First-principles data

compound	space group	case	expt.	method	mean atomic volume [Å3/atom]
HgSe	P3221	-	HgSe (F-43m): volume 28.15 Å³/atom (diffraction)	r2SCAN	28
rhombohedral GaAlNP	R3m, no. 160	pressurized to 6 GPa	-	LDA	14
tetragonal La6Zr3O2	I4/mmm, no. 139	-	-	MACE-MPA-0 (machine-learned potential)	29
zircon-type LuPO4	I41/amd	+1.5% uniaxial strain along [001]	unstrained LuPO4 (I41/amd): volume 11.45 Å³/atom (diffraction)	PBEsol	11
tetragonal MgLaPd2Al	I-4m2, no. 119	-	-	HSE06	21
orthorhombic B3As2Sb	Imm2, no. 44	biaxial ε_∥ = +2.4%, (010) plane	-	r2SCAN	16
cubic indium nitride	-	pressurized to 7.5 GPa	InN (P63mc) at ambient pressure: volume 15.39 Å³/atom (diffraction)	HSE06	15
NaAu	Cmcm	-	-	PBEsol	20
MgZn3Se4	P-43m	-	-	HSE06	24
orthorhombic ordered BaSn0.5Ge0.5	Amm2, no. 38	biaxial ε_∥ = +1.5%, (001) plane	-	MACE-MPA-0 (machine-learned potential)	37
cubic PtAg3	Pm-3m, no. 221	under uniaxial strain of +3% in the [111] direction	-	HSEsol	16
lonsdaleite silicon	-	-	Si (Fd-3m): volume 20.02 Å³/atom (298 K, diffraction)	PET-OMAD-S (machine-learned potential)	20
monoclinic CdGe2ZnO4	Pm, no. 6	-	-	HSE06	15
monoclinic ScAl	P21/m, no. 11	-	-	PBEsol	20
half-Heusler ZrCoAs	-	biaxial ε_∥ = +2.4%, (001) plane	-	SCAN0	16
LiPbSeI	R3m	-	-	r2SCAN	29